Computed values

Calculations on Br6NaRh (R-3) with r2SCAN meta-GGA yield a formation energy from the elements of -0.72 eV/atom. With mBEEF, we obtain for As7BGa5In (R3m) (-1.5% strain applied along the [0001] axis) a calculated E_gap of 0.00 eV. Calculations on Br3FHNa5 (Cm) with DFT (PBEsol) yield an electron effective mass of 0.76 m_0. Calculations on InPd3Sr2 (R-3m) with HSEsol yield a lowest zone-centre optic mode frequency (negative when imaginary) of 61.53 cm-1. Calculations on NbVN (P4/nmm) with AM05 yield a formation energy from the elements of -0.96 eV/atom. Experiment gives unstrained CdS (P63mc) a volume of 25.12 Å³/atom (diffraction). Calculations on wurtzite cadmium sulphide (P63mc) (-2.25% strain applied along the [1-100] axis) with PET-OMAD-S (machine-learned potential) yield an average volume per atom of 24.6 Å³ per atom. Calculations on TiMo5CuAg (Pmm2) with DFT (PBEsol) yield a crystallographic density D_x of 9.671 g/cm^3, an average distance from each atom to its closest neighbor of 2.487 Å, a unit-cell parameter a of 4.931 Å, a cell length b of 4.937 Å, a lattice parameter c of 4.931 Å and an average Cu-site bond length (12 nearest neighbors) of 2.745 Å. Measurements on unstrained ZnSnAs2 (chalcopyrite, I-42d) find a band gap of 0.73 eV (300 K). Calculations on chalcopyrite zinc tin arsenide (I-42d) (biaxial ε_∥ = +1%, (001) plane) with HSE06 hybrid DFT yield a calculated lowest direct band-gap energy E_dir of 0.550 eV, a strain energy per atom of 1.441 meV atom⁻¹ and an avg. in-plane stress (+ = tension) of 0.904 GPa.